DFT results

wurtzite ZnSe [No. 186], +1% uniaxial strain along [1-100] by HSEsol -> calculated E_g (direct) 2.276 eV [measured: unstrained ZnSe (wurtzite, P63mc): band gap = 2.8 eV]
LuSnSbTe4 [R3m] by rVV10 -> calculated E_g (direct) 0.503 eV
tetragonal NaGaSiO4 [No. 82] by hybrid DFT (HSE06) -> calculated E_g (direct) 6.288 eV
tetragonal ordered Cs0.25K0.25Rb0.5MgAs [No. 107] by DFT (r2SCAN) -> calculated E_g (direct) 1.703 eV
Y3H3I2ClBr3 [Cm] by HSE06+D3(BJ) -> calculated E_g (direct) 4.403 eV, direction-averaged hole mass m_h (harmonic mean) 1.502 m_e
monoclinic Li5YO4 [No. 12] by LDA (VWN) -> calculated E_g (direct) 1.739 eV
cubic NaYRuH6 [No. 216], -2.4% biaxial strain in the (111) plane, other dimensions held by hybrid DFT (HSE06) -> calculated E_g (direct) 4.068 eV
monoclinic AgPO3 [No. 12], on the lattice of AgAsO3 by GW (G0W0 from HSE06) -> calculated E_g (direct) 2.825 eV
rhombohedral CaNiF6 [No. 148] by DFT (PBEsol) -> calculated E_g (direct) 1.613 eV
wolframite-type MgMoO4, at 6 GPa by hybrid DFT (HSE06) -> calculated E_g (direct) 4.136 eV [measured: MgMoO4 (C2/m): optical gap = 4.97 eV (the energy at which the edge's Urbach tails converge, from 100 to 500 K, by optical absorption, on a single crystal)]
RuAsSe [P21/c] by hybrid DFT (HSE06) -> calculated E_g (direct) 1.599 eV
enargite-type Cu3PS4 by B3PW91 -> calculated E_g (direct) 2.705 eV
triclinic Cu2BiAlOSe3 [No. 1] by r2SCANh -> calculated E_g (direct) 1.654 eV
CdSnZn2Te4 [I-4], +1.5% uniaxial strain along [001], other dimensions held by vdW-DF2 -> calculated E_g (direct) 1.175 eV
B2 MgO by DD-r2SCANH -> calculated E_g (direct) 7.024 eV [measured: MgO (rock-salt, Fm-3m): band gap = 7.8 eV (approximate)]
MgCd4Se2Te3 [R3m] by OFR2 -> calculated E_g (direct) 0.616 eV
Sc4InAl2N7 [R3m] by PBEsol0 -> calculated E_g (direct) 3.503 eV
cubic Li2O [No. 225] by OFR2 -> calculated E_g (direct) 5.711 eV
orthorhombic RbYLuF7 [No. 38], on the lattice of CsYLuF7 by hybrid DFT (HSE06) -> calculated E_g (direct) 8.657 eV
trigonal RbHgAlF6 [No. 149], on the lattice of RbHgGaF6 by SCAN -> calculated E_g (direct) 3.651 eV
SiF4 [I-43m], at 2 GPa by LAK -> calculated E_g (direct) 9.498 eV
3C-SiC [F-43m] by CAM-B3LYP -> calculated E_g (direct) 9.147 eV [measured: smallest direct gap = 5.8 eV (3C, X5v-X1c critical point transition, assigned with band calculation, reflectivity)]
dolomite-type BaB2SnO6, -1.5% biaxial strain in the (0001) plane by HISS+SOC -> calculated E_g (direct) 7.177 eV
Ba2NF [R-3m], at 4 GPa by DFT (LDA) -> calculated E_g (direct) 0.562 eV